Simulation summary

## CoCuSi2 (Pmn21), (010) surface, 10.4 Å film
LDA results
WF: 4.94 eV

## Cu3Au-type PbPt₃, Sb_Pb center, 1 in 8
PBEsol results
DOS within ~0.4 eV of EF: 0.367 states/eV per atom

## Ta₃B₄ (Immm, #71), F_B center (9-fold site), 1 in 20
PBEsol results
DOS within ~0.4 eV of EF: 0.266 states/eV per atom

## rock-salt HfC (Fm-3m), (001) surface, 16.1 Å film
LDA results
WF: 4.47 eV
expt.: HfC (Fm-3m): work function 4.63 eV

## FeCo (Cmmm, #65), (100) facet, 5.6 Å film
PBE results
total magnetic moment per atom: 2.35 μB/atom

## Hf₂Si₃C₅ (P3m1, #156), P_C center (site 5 of 5), 1 in 15
r2SCAN results
remark: doubtful: it includes the strain energy of another functional's geometry
ΔE_sub: 0.11 eV

## SnAlZr₆ (Pm3̄, #200), Ge_Al center, 1 in 4
LDA results
remark: doubtful: it includes the strain energy of another functional's geometry
ΔE_sub: -0.55 eV

## rutile GeO2 (P42/mnm), (100) surface, 6.6 Å film
HSE06@PBE results
theoretical electronic band gap: 4.03 eV
expt.: bulk GeO2 (rutile, P42/mnm): band gap 4.6 eV (single crystal, spectroscopic ellipsometry)

## ordered In₀.₅Al₀.₅P (P4̄m2, #115), (100) facet, 18.0 Å film
PBEsol results
electron affinity (EA): 4.37 eV

## ordered Ta₀.₅Nb₀.₅P (Imm2, #44), Nb_P× center (next to 2 Nb and 4 Ta), 36-atom cell
PBE results
average outward displacement of the defect's nearest neighbors: 0.124 Å
largest host-atom relaxation distance: 0.241 Å

## B2 ScRu (Pm-3m)
PBE results
volume: 16.6 Å³ per atom
expt.: volume 16.43 Å³/atom (diffraction)

## cuprous iodide (P3m1, #156)
HSE06 results
theoretical largest energy gap near the Fermi level: 2.877 eV
theoretical gap between the highest occupied and lowest unoccupied levels: 2.877 eV
expt.: CuI (zincblende, F-43m): band gap 3.1 eV

## CoFeSi₄ (R3̄m, #166), (112̄0) facet, 3.8 Å film
PBE results
remark: doubtful
average nearest-neighbor distance: 2.289 Å
film thickness t from the outermost nuclear positions: 2.093 Å
min. internuclear distance: 2.281 Å

## ordered ZnSe₀.₅S₀.₅ (P4̄m2, #115), S_Se× center, 32-atom cell
r2SCAN results
average outward displacement of the defect's nearest neighbors: -0.086 Å
largest host-atom relaxation distance: 0.086 Å

## Al₆Co₇Ti (P4/mmm, #123)
PET-OMat-S (machine-learned potential) results
formation energy from the elements: -0.58 eV/atom

## Cd2BrCl3 (Fmm2)
PBE+D3(BJ) results
CBM effective mass: 0.36 mₑ

## GaInPAs (I2₁2₁2₁, #24)
r2SCAN results
length of lattice vector a: 5.790 Å
lattice constant b: 5.794 Å
unit-cell parameter c: 11.49 Å

## ordered InP₀.₆As₀.₄ (I4̄m2, #119), (100) facet, 8.4 Å film
HSE06 results
theoretical electronic band gap: 1.80 eV
expt.: InP0.6As0.4 (alloy, F-43m): band gap 0.93 eV (film, 4 K, photoluminescence)

## TiScN₂ (Pmmn, #59), Va_Ti× center, 32-atom cell
SCAN results
DOS within ~0.4 eV of EF: 0.191 states/eV per atom

## molybdenum tetraboride (Immm, #71), (110) facet, 10.1 Å film
PBE results
remark: doubtful: it includes the strain energy of another functional's geometry
specific surface energy: 1.98 J/m²

## Ti₂ZrN₃ (P3̄m1, #164), (101̄0) facet, 5.3 Å film
PBEsol results
WF: 4.11 eV

## NbMoS4 (Cm), sheet, 2 layers
PBEsol results
DOS within ~0.2 eV of EF: 0.494 states/eV per atom

## BiSbSe₂Te (C2/m, #12), nanosheet, 1 layer
PBE+D3(BJ) results
theoretical min. direct gap: 1.160 eV
expt.: bulk BiSbSe2Te (alloy, R-3m): band gap 0.26 eV (5 K, onset of infrared transmittance)

## CsAgF3 perovskite (I4/mcm)
PBE results
length of lattice vector a: 6.544 Å
unit-cell parameter c: 8.772 Å
expt.: a = 6.489, c = 8.52 Å (tetragonal distorted perovskite)